Computed values

PBEsol predicts that orthorhombic Mg3 O7 Zr2 [Cmc2₁] has a volume of 11.3 Å³/atom.
Vashishta (force field) gives orthorhombic O2 Si1 [Ima2] a volume of 17.1 Å³/atom. Measurements on O2 Si1 (P3121) find a volume of 12.58 Å³/atom (diffraction).
PBE predicts that CdHgSe2 [P3m1] has a volume of 30.2 Å³/atom.
PBE predicts that tetragonal Au1 Ni1 Si4 [P4/mmm] (at 4.5 GPa) has a volume of 15.3 Å³/atom.
PET-OMat-S (machine-learned potential) predicts that orthorhombic Ag3 Cu2 Ni1 Sn2 [Pmm2] has a volume of 16.7 Å³/atom.
rev-vdW-DF2 gives orthorhombic O2 Pb1 Sn1 [Pma2] (+2% biaxial strain in the (001) plane) a volume of 19.4 Å³/atom.
PET-MAD-S 1.6 (machine-learned potential) gives tetragonal Mo1 V1 Zn6 [P4/mmm] (+2.4% biaxial strain in the (100) plane) a volume of 14.0 Å³/atom.
r2SCAN gives Cr₂AlC MAX phase [P6₃/mmc] a volume of 10.9 Å³/atom.
PBE predicts that tetragonal Ba3 O9 Ta1 Ti2 [P4/mmm] (at 6 GPa) has a volume of 13.0 Å³/atom.
MACE-MPA-0 (machine-learned potential) gives ZrTi3Si4 [Pm] (-3% uniaxial strain along [010]) a volume of 15.4 Å³/atom.
LDA gives trigonal ordered MoS₁.₅Te₀.₅ [P3m1] a volume of 18.6 Å³/atom.
PBEsol predicts that ilmenite-type MgGeO₃ has a volume of 9.8 Å³/atom. In the lab, it shows a volume of 9.67 Å³/atom (diffraction).